| Compound | Space group | Case | Theory | Magnetic moment [μB per atom] | observed |
|---|---|---|---|---|---|
| chromium(III) nitride (CrN) | I4/mmm | (001)-plane biaxial strain: -4.5%, cell clamped out of plane | GGA-PBEsol | 0.00 | - |
| FeCoNi | P3m1 | strained +2.4% in shear between [0001] and [11̄00] | GGA-PBE | 1.61 | unstrained Fe0.3333Co0.3333Ni0.3333 (alloy, Fm-3m): saturation moment per atom 1.7 μB (5 K, SQUID magnetometry) |
| TaMo3S5Se3 | P3m1 | +1% biaxial strain in the (0001) plane | r²SCAN+D3(BJ) | 0.06 | - |
| TiNiSn | Amm2 | - | DFT-LDA | 0.07 | - |
| LaFeS3 | R3m | at 1.5 GPa | GGA-PBE | 0.00 | - |
| Nb₅Mn₅Si₆ | P31m | - | WC | 0.55 | - |
| RuNiCu₂ | P4/mmm | - | DFT-LDA | 0.36 | - |
| ZnMn₂Te₄ | Fd3̄m | - | GGA-PBEsol | 1.11 | - |
| MnAu₂ | I4/mmm | - | revPBE | 1.38 | saturation moment per atom 1.16 μB (in a saturating field, field-induced ferromagnetic state, above 20 kOe) |
| Ti2NbVS8 | Pmmm | +3% shear strain between [010] and [100] | GGA-PBE | 0.09 | - |
| Gd₂CoIn₈ | P4/mmm | - | PBE+U | 0.00 | - |
| Co2Ta2VO8 | C2/c | - | r2SCAN meta-GGA | 0.00 | - |
| MnBi₂P₂I₂ | R3̄m | (0001)-plane biaxial strain: -1.5%, cell clamped out of plane | rev-vdW-DF2 | 0.70 | - |
| Fe₃AlGe | Pm3̄m | - | GGA-PBEsol | 1.13 | - |
| α-manganese sulphate | - | - | LAK | 0.83 | - |
| Co₂SiGe | P4/mmm | ε_[110] = -2%, uniaxial | DFT-LDA | 0.20 | - |
| FePdB | Ima2 | - | DFT-LDA | 0.77 | - |
| VMoSe₃S | P3m1 | external pressure of 3 GPa | HSE06 hybrid DFT | 0.17 | - |
| KLuMn₂F₈ | I422 | - | PBE+U | 0.00 | - |
| Gd2SeP | R-3m | - | GGA-PBEsol | 0.00 | - |
| MgCoF₄ | Cmmm | - | vdW-DF-cx | 0.50 | - |
| K₂ReCl₃Br₃ | R3m | strained +4.5% in shear between [0001] and [11̄00] | PW91 | 0.33 | - |
| BaYAgCuO5 | P4mm | +1% biaxial strain in the (001) plane, other dimensions held | SCAN | 0.10 | - |
| PdCo2Ni | Pmm2 | - | r2SCAN meta-GGA | 1.22 | - |